DFT results

pyrochlore Lu$_2$O$_7$Zr$_2$ / PBE / calculated E$_g$^dir: 2.390 eV
HfZrO4 in P21/m, -1% biaxial strain in the (010) plane / PBE / distance from Hf to its farthest first-shell neighbor: 2.075 Å / strain perpendicular to the (010) plane: 0.797 %
Zn2Ta2O7 in Fd-3m / MACE-MPA-0 (machine-learned potential) / min. optical phonon freq. at Γ (imag. as negative): -125.1 cm-1
AlBN$_2$ in P-4m2, -2% isotropic strain within the (100) plane / PBE / c-axis lattice parameter: 4.058 Å / ρ: 3.443 g/cm^3 / average nearest-neighbor distance ⟨d$_{NN}$⟩: 1.679 Å / shortest bond length from N to its first coordination sphere: 1.621 Å / distance from N to its farthest first-shell neighbor: 1.836 Å / strain perpendicular to the (100) plane: 0.842 %
Se$_4$Te$_2$Zr$_3$ in P3m1 / optB88-vdW / electronic DOS in a window of about ±0.2 eV centered on the Fermi energy: 0.164 states/eV per atom
Hf2Si4C5 in R-3m / LDA / electronic DOS in a window of about ±0.4 eV centered on the Fermi energy: 0.200 states/eV per atom
ordered Ba$_{0.5}$Ca$_{0.5}$NbO$_3$ in P4/mmm, -0.75% isotropic strain within the (110) plane / PBEsol / calculated VBM–CBM gap: 0.0 eV
MnHfO2Br2 in Pmm2, +1.2% uniaxial strain along [010] / vdW-DF-C09 / maximum site-projected spin moment: 4.483 μ_B
FeCoMnNi in Pmmm / PET-OMat-S (machine-learned potential) (remark: without LO-TO splitting) / highest Γ-point phonon frequency: 286 cm-1
Co$_4$Li$_3$O$_8$Sn in C2/m / PBE+U / maximum site-projected spin moment: 2.950 μ_B
ordered Cd$_{0.2}$Hg$_{0.2}$Zn$_{0.6}$S in R3m, -0.8% isotropic strain within the (0001) plane / Stillinger-Weber (force field) / volume: 22 Å3/atom
AgPd$_2$Sn in Pmm2 / MACE-MPA-0 (machine-learned potential) / volume: 17 Å3/atom
CHf$_5$N$_4$ in I4/m / LDA / electronic DOS in a window of about ±0.2 eV centered on the Fermi energy: 0.252 states/eV per atom
SiHfO4 in Cmmm / PET-MAD-S 1.6 (machine-learned potential) / volume: 10 Å3/atom [measured: SiHfO4 (I41/amd): volume = 10.73 Å³/atom (diffraction)]
K$_2$LiSb in Cmcm / mBJ / hole effective mass (harmonic mean over directions): 2.276 m_0
N$_3$NbTa$_2$ in P6$_3$/mmc / PBE / electronic DOS in a window of about ±0.4 eV centered on the Fermi energy: 0.269 states/eV per atom
Na2WO4 in Fd-3m, +2.4% biaxial strain in the (001) plane / LDA / hole effective mass (harmonic mean over directions): 4.248 m_0
Hf$_2$O$_8$TaZr in Pmm2, -1% isotropic strain within the (001) plane / MACE-MPA-0 (machine-learned potential) / E(ε) − E(0): 4.041 meV atom⁻¹ / half-trace of the in-plane stress tensor (compression negative): -5.814 GPa
Ge$_7$Si$_4$Sn$_3$ in R3m, R3m atomic arrangement with 14% mixed pairs / PBEsol / ΔH$_f$: 0.1 eV/atom
NbRuCo in Imma, +1% biaxial strain in the (100) plane / PET-OMat-S (machine-learned potential) / E(ε) − E(0): 3.013 meV atom⁻¹ / half-trace of the in-plane stress tensor (compression negative): 3.334 GPa
Cu2S in P43212, -0.5% uniaxial strain along [110] / PBEsol / min. optical phonon freq. at Γ (imag. as negative): 52.71 cm-1
CrTa$_2$TiW$_2$ in C2/m / r²SCAN / electronic DOS in a window of about ±0.2 eV centered on the Fermi energy: 0.395 states/eV per atom
GaAl2N3 in Cm, -3.6% uniaxial strain along [100], other dimensions held / PBE / average nearest-neighbor distance ⟨d$_{NN}$⟩: 1.889 Å / shortest bond length from Al to its first coordination sphere: 1.872 Å / distance from Al to its farthest first-shell neighbor: 1.893 Å
R8 Si in R-3 / PBE (remark: doubtful) / G$_H$: 63.97 GPa / polycrystalline Young's modulus (Hill): 151.5 GPa / Poisson's ratio (Voigt–Reuss–Hill average): 0.184 / H$_V$ (empirical estimate): 9.660 GPa / longitudinal acoustic velocity (polycrystalline average): 8.037 km/s / S-wave velocity of the polycrystalline material: 5.000 km/s [measured: Si (Fd-3m): shear modulus = 65.97 GPa (298 K), Poisson's ratio = 0.223, longitudinal speed of sound = 9.05 km/s; Si (cubic, Fd-3m): Knoop hardness = 1150 kgf/mm² (298 K), transverse speed of sound = 5.3 km/s; Si (diamond, Fd-3m): Young's modulus = 160 GPa]
O$_4$TiV in I-4m2, +2% isotropic strain within the (110) plane / SevenNet-l3i5 (machine-learned potential) / volume: 12 Å3/atom
thorium brannerite (ThTi$_2$O$_6$), uniaxial strain ε = +3% along [001] / r²SCAN / cell length a: 9.890 Å / unit-cell edge length b: 3.791 Å / c-axis lattice parameter: 7.261 Å / ρ: 5.968 g/cm^3 / average nearest-neighbor distance ⟨d$_{NN}$⟩: 1.943 Å / shortest bond length from Th to its first coordination sphere: 2.319 Å [measured: ThTi2O6 (brannerite (monoclinic), C2/m): a = 9.814, b = 3.823, c = 7.031 Å (powder, diffraction, on the paper's own axes); unstrained ThTi2O6 (β, brannerite, C2/m): density = 6.08 g/cm³ (single crystal, from lattice constants, X-ray)]
CsF, sheet / WC / E$_{vac}$ − E$_{VBM}$: 5.2 eV
Ba3HfTi2O9 in P4mm / RPBE / calculated VBM–CBM gap: 1.8 eV
CsCl-type OsZr / WC / volume: 17 Å3/atom [measured: volume = 17.37 Å³/atom (diffraction)]
Pt$_2$Sb$_2$SnTe$_6$ in R3m, -3% isotropic strain within the (0001) plane / rev-vdW-DF2 / strain perpendicular to the (0001) plane: 4.198 %
ordered In$_{0.5}$Ga$_{0.5}$P$_{0.5}$As$_{0.5}$ in R3m / PBE+D3(BJ) (remark: without LO-TO splitting) / highest Γ-point phonon frequency: 319 cm-1
lithium antimonate in R-3, cell parameters taken from LiBiO$_3$ / r2SCAN+D4 / hole effective mass (harmonic mean over directions): 3.613 m_0